According to PET-OMAD-S (machine-learned potential), Li4SnPbS4Se2 [Cm] has a volume of 23.3 Å³/atom.
At the HSE06 level, Ga₃Al₂PAs₄ [Cm] shows a volume of 22.4 Å³/atom.
At the PET-OMat-S (machine-learned potential) level, Mn2FeAs [F-43m] shows a volume of 11.7 Å³/atom.
According to HSE06, LaPt₄Ga₆ [P6̄m2] has a volume of 17.3 Å³/atom.
At the PBEsol level, LaIrAl3 [I4mm] shows a volume of 19.8 Å³/atom.
According to MACE-MPA-0 (machine-learned potential), Mn2Fe2Pd3 [Imm2] has a volume of 13.8 Å³/atom.
According to PBEsol, IrPtSi [P4/nmm] has a volume of 14.7 Å³/atom.
According to PET-MAD-S 1.6 (machine-learned potential), Au₃In₃BiSb₂ [P3m1] has a volume of 25.6 Å³/atom.
According to r²SCAN, In₂Ga₂PSb₃ [R3̄m] has a volume of 24.0 Å³/atom.
In experiments on AgAlSe2 (I-42d), the volume is 23.83 Å³/atom (diffraction). At the r²SCAN level, AgAlSe₂ [Pna2₁] shows a volume of 24.7 Å³/atom.
At the r2SCAN+D3(BJ) level, YAlCO [P6₃mc] shows a volume of 13.3 Å³/atom.
At the PET-OMat-S (machine-learned potential) level, LaScZn₈Ga₄ [C2/m] shows a volume of 17.7 Å³/atom.
At the PBEsol level, In₂GaAs₃ [Cmc2₁] shows a volume of 26.3 Å³/atom.
At the vdW-DF2 level, TiNiSnS3 [P21/m] shows a volume of 21.4 Å³/atom.
According to r²SCAN, HgZnTe₂ [Pna2₁] has a volume of 31.8 Å³/atom.
According to HSE06, TiSiO₄ [P6₃mc] has a volume of 20.3 Å³/atom.